Calculated properties

cubic K$_3$Sb
functional: PBE+D3(BJ)
V/N: 36.4 Å^3/atom
expt.: volume 38.29 Å³/atom (diffraction)

lanthanum orthotantalate (C2/m)
functional: AM05
V/N: 16.6 Å^3/atom
expt.: LaTaO4 (Cmc21): volume 13.72 Å³/atom (diffraction)

CoCdO3 (Pnma)
functional: LAK
remark: doubtful: it includes the strain energy of another functional's geometry
structural energy difference relative to the C2/c form: 26.26 meV per atom

tantalum disulphide, isolated sheet
functional: DFT (r2SCAN)
vacuum work function: 6.06 eV

Pb$_4$S$_3$SnTe$_2$ (I4mm), uniaxial [110] strain of +1%
functional: DFT (LDA)
remark: doubtful: the gap is so narrow that the bands may be crossed or inverted
theoretical bandgap: 0.07 eV

ordered Hf$_{0.25}$Ti$_{0.75}$O$_2$ (Immm)
functional: DFT-PBE
lattice parameter a: 6.629 Å
cell parameter along the b axis: 6.669 Å
c-axis length: 12.14 Å
ρ: 5.568 g/cm³
average distance from each atom to its closest neighbor: 1.971 Å

NbO$_8$Si$_2$Y (I$\bar{4}$), -2.4% (001) biaxial strain
functional: DFT-PBE
theoretical E$_g$ (direct): 2.941 eV

lanthanum copper oxyselenide (P4/nmm), -0.5% (110) biaxial strain
functional: DFT-PBEsol
CBM effective mass: 0.55 m_0

Pb2ZnS2Se (P-3m1)
functional: DFT-PBE
remark: doubtful
average DOS within approximately ±0.2 eV of the Fermi level: 0.022 states/eV per atom

wurtzite AlN (P63mc)
functional: PBE+D4
static dielectric constant: 8.5
expt.: static permittivity 8.9

BH$_8$NaO$_7$ (P$\bar{1}$), +2% (001) biaxial strain
functional: PBE+D3(BJ)
V/N: 8.5 Å^3/atom
expt.: unstrained BH8NaO7 (P-1): volume 8.69 Å³/atom (diffraction)

Mn$_{23}$PTb$_6$ (Fm$\bar{3}$m)
functional: DFT-PBE
V/N: 15.6 Å^3/atom

InS (C2/m)
functional: r²SCAN+rVV10
theoretical E$_g$ (direct): 1.942 eV
expt.: InS (orthorhombic, Pnnm): smallest direct gap 2.58 eV (single crystal, 10 K, optical absorption)

face-centered cubic metallic silver
functional: DFT (r2SCAN)
V/N: 17.4 Å^3/atom
expt.: volume 17.05 Å³/atom (293 K, diffraction)

I$_2$Li$_4$Se$_2$Sr (P4/mmm), uniaxial [110] strain of +1%
functional: HSEsol
theoretical E$_g$ (direct): 2.987 eV

ordered In$_{0.25}$Ga$_{0.75}$N (P3m1), +0.5% (0001) biaxial strain
functional: PET-OMAD-S (machine-learned potential)
strain energy: 0.626 meV per atom
average in-plane stress (tensile positive): 1.637 GPa

ordered Hf$_{0.5}$Zr$_{0.5}$S$_{1.5}$Se$_{0.5}$ (P3m1), +2.4% (0001) biaxial strain
functional: HSE06@PBE
theoretical E$_g$ (direct): 2.373 eV

C$_3$Si$_3$SnTi (P3m1)
functional: rev-vdW-DF2
ρ: 4.451 g/cm³
average distance from each atom to its closest neighbor: 2.030 Å
lattice parameter a: 3.101 Å
c-axis length: 12.85 Å
average distance from the Ti site to its first coordination shell: 2.685 Å

Sr2TiSnO6 (P4/mmm)
functional: rigid-ion Morse (force field)
V/N: 12.8 Å^3/atom

4H-carborundum, starting from the P63mc structure
functional: PET-MAD-S 1.6 (machine-learned potential)
formation energy from the elements: -0.34 eV/atom
expt.: formation enthalpy -66.6 kJ/mol (4H)

rock-salt strontium monoxide (Fm$\bar{3}$m), uniaxial [001] strain of -2%
functional: rigid-ion Morse (force field)
V/N: 16.8 Å^3/atom
expt.: unstrained SrO (Fm-3m): volume 17.18 Å³/atom (diffraction)

Al$_4$NiPt$_3$ (R3), uniaxial [11$\bar{2}$0] strain of -1.5%
functional: DFT-PBE
strain energy: 2.045 meV per atom
uniaxial tensile stress (negative in compression): -3.074 GPa

Hf$_2$S$_6$Sn, isolated sheet
functional: DFT-PBEsol
valence band maximum below the vacuum level: 6.52 eV

tungsten(IV) selenide, isolated sheet, strained +1% along both in-plane axes
functional: DFT-PBEsol
theoretical bandgap: 1.56 eV

HgMnS$_2$ (Cm), -2.4% (001) biaxial strain
functional: DFT-PBE
maximum distance from S to its first-shell neighbors: 2.571 Å
ε$_{zz}$ (z normal to the (001) plane): 2.037 %

Ba2ZrTiO6 (P4/mmm)
functional: SevenNet-l3i5 (machine-learned potential)
V/N: 14.3 Å^3/atom

monoclinic aluminum orthoniobate, -3% (001) biaxial strain
functional: SevenNet-l3i5 (machine-learned potential)
V/N: 11.8 Å^3/atom

cubic KCdF3 (Pm-3m)
functional: DFT-PBEsol
CBM effective mass: 0.45 m_0

AuLiS (Fddd), +2% (100) biaxial strain
functional: HSE06@PBE
theoretical bandgap: 2.13 eV

MoSTe (P$\bar{3}$m1)
functional: PBE+D3(BJ)
V/N: 20.4 Å^3/atom

willemite-II trisilicon tetranitride (I$\bar{4}$3d), +3% (001) biaxial strain
functional: HSE06@PBE
theoretical E$_g$ (direct): 5.438 eV
expt.: unstrained Si3N4 (c (cubic), Fd-3m): band gap 4.8 eV

NiRuSi$_2$ (P2$_1$), uniaxial [001] strain of -1%
functional: DFT-PBEsol
lowest optical phonon frequency at Γ (imaginary shown as negative): 143.1 cm⁻¹